{"formula": "Fe2TaSi", "sg": "Fm-3m", "xc": "DFT-r2SCAN", "maximum local magnetic moment [μB]": 1.34, "spontaneous magnetization [T]": 0.00, "magnitude of the spin polarisation of the Fermi-level density of states [%]": 0.0, "ferromagnetic stabilization energy relative to the lowest competing magnetic order [meV per magnetic atom]": -93}
{"formula": "MnFe2InO4(OH)4", "sg": "P2_1", "xc": "a study of an altermagnet's splitting in HSE06 (with r2SCAN's k-mesh correction)", "remark": "from a coarse k-mesh", "HSE06-calculated average altermagnetic (AM) splitting of opposite-spin bands [eV]": 0.052}
{"formula": "CuAuS", "sg": "Cmcm", "xc": "DFT-HSE06", "theoretical smallest valence-to-conduction band separation at the same k-point [eV]": 1.25}
{"formula": "BiBr3", "sg": "C2/m", "xc": "DFT-PBE", "E_form [eV atom⁻¹]": -0.77, "measured": "BiBr3 (P21/c): formation enthalpy = -276 kJ/mol (at 298 K)"}
{"formula": "Mg2SeS", "sg": "R-3m", "xc": "an optimally tuned hybrid (PBE-based)", "tuned short-range exact-exchange admixture [%]": 37.0, "spread of the Wannier function used for tuning [Å²]": 2.26}
{"formula": "half-Heusler LiZnSb", "xc": "DFT-r2SCAN", "theoretical band gap [eV]": 0.84}
{"formula": "SrCrO2", "sg": "P4/mmm", "xc": "DFT-r2SCAN", "density [g/cc]": 5.27, "crystal binding energy relative to isolated atoms [eV atom⁻¹]": 5.27}
{"formula": "MnF3", "sg": "R-3m", "xc": "r2SCAN+U", "cell volume per atom [Å^3/atom]": 17.1, "measured": "MnF3 (C2/c): volume = 12.55 Å³/atom (diffraction)"}
{"formula": "U2TaC3", "sg": "P6_3/mmc", "xc": "DFT-r2SCAN", "maximum local magnetic moment [μB]": 1.13, "spontaneous magnetization [T]": 0.40, "magnitude of the spin polarisation of the Fermi-level density of states [%]": 65, "ferromagnetic stabilization energy relative to the lowest competing magnetic order [meV per magnetic atom]": 9}
{"formula": "Cd3AlSbTe3", "sg": "R3m", "xc": "r2SCAN+D3", "E_form [eV atom⁻¹]": -0.43}
{"formula": "PBr2Cl", "sg": "P-1", "xc": "r2SCAN+rVV10", "density [g/cc]": 3.09, "decomposition energy ΔE_d (compound minus competing phases) [meV per atom]": 9, "crystal binding energy relative to isolated atoms [eV atom⁻¹]": 2.50}
{"formula": "AgSH", "sg": "Aem2", "xc": "DFT-r2SCAN", "magnetic moment [μ_B/atom]": 0.00}
{"formula": "RaLa2CoO5", "sg": "Immm", "xc": "r2SCAN+U", "E_form [eV atom⁻¹]": -3.00}
{"formula": "KLiTiF6", "sg": "P4/nmm", "xc": "r2SCAN+U", "cell volume per atom [Å^3/atom]": 13.8}
{"formula": "SrNiF6", "sg": "R-3m", "xc": "r2SCAN+U", "theoretical smallest valence-to-conduction band separation at the same k-point [eV]": 2.27}
{"formula": "ZrTiF6", "sg": "Fm-3m", "xc": "DFT-PBE", "magnetic moment [μ_B/atom]": 0.25}
{"formula": "GaZrSe3", "sg": "P3m1", "xc": "r2SCAN+rVV10", "theoretical band gap [eV]": 0.34}
{"formula": "PbCdTeO6", "sg": "P312", "xc": "AFQMC on cohesion (against r2SCAN)", "cohesive energy correction ΔE_coh from AFQMC [eV atom⁻¹]": 0.05}
{"formula": "Na2FeO3", "sg": "C2", "case": "double counting: following, kelvin: 600", "xc": "PBEsol+DMFT at 600 K, paramagnetic", "paramagnetic DFT+DMFT gap [eV]": 1.3, "largest long-lived local moment along one axis in paramagnetic DMFT [μB]": 4.6, "largest DMFT instantaneous local moment m_inst along the spin quantisation axis [μB]": 4.65}
{"formula": "Li4V3O8", "sg": "R-3m", "xc": "r2SCAN+U", "E_form [eV atom⁻¹]": -2.38}
{"formula": "Fe5Si3O12", "sg": "R-3c", "xc": "r2SCAN+U", "remark": "the magnetic order is undecided", "maximum local magnetic moment [μB]": 4.06, "spontaneous magnetization [T]": 0.52, "ferromagnetic stabilization energy relative to the lowest competing magnetic order [meV per magnetic atom]": -3}
{"formula": "EuPtAl", "sg": "Pnma", "xc": "DFT-r2SCAN", "shear modulus G [GPa]": 26, "Young's modulus E [GPa]": 72}
{"formula": "Hf3Co4CuB2", "sg": "P4/mbm", "xc": "DFT-r2SCAN", "cell volume per atom [Å^3/atom]": 12.5}
{"formula": "CaScAu2Si2", "sg": "P-6m2", "xc": "DFT-r2SCAN", "cell volume per atom [Å^3/atom]": 19.2}
{"formula": "KCdAs", "sg": "P6_3/mmc", "case": "compare: structure", "xc": "DFT-PBEsol", "V_0 (PBEsol) [Å^3/atom]": 29.27, "PBEsol formation energy [eV atom⁻¹]": -0.388}
{"formula": "CaCuHgF7", "sg": "R-3", "xc": "DFT-PBEsol", "frontier d-band width W [eV]": 0.37, "dominant hopping parameter t for the frontier d bands [eV]": 0.057, "on-site energy spread within the frontier d manifold [eV]": 0.00}
{"formula": "chalcopyrite ZnSiP2", "sg": "I-42d", "xc": "DFT-HSE06", "E_form [eV atom⁻¹]": -0.39, "measured": "formation enthalpy = -123.9 kJ/mol, or -0.321 eV/atom"}
{"formula": "VCl2", "sg": "Pnnm", "xc": "DFT-r2SCAN", "E_form [eV atom⁻¹]": -1.67, "measured": "VCl2 (P-3m1): formation enthalpy = -108 kcal/mol, or -1.561 eV/atom (298 K)"}
{"formula": "LuAgGa", "sg": "P-62m", "xc": "DFT-r2SCAN", "density [g/cc]": 9.87, "crystal binding energy relative to isolated atoms [eV atom⁻¹]": 3.78, "density of states at the Fermi level [per eV per atom]": 0.26}
{"formula": "PbMg2MoO6", "sg": "Cmcm", "xc": "r2SCANh", "magnetic moment [μ_B/atom]": 0.00}
{"formula": "Cu2HgS2", "sg": "C2", "xc": "DFT-HSE06", "theoretical band gap [eV]": 1.45}
{"formula": "Li4Fe3RuO8", "sg": "Pm", "xc": "r2SCAN+U", "theoretical smallest valence-to-conduction band separation at the same k-point [eV]": 0.45}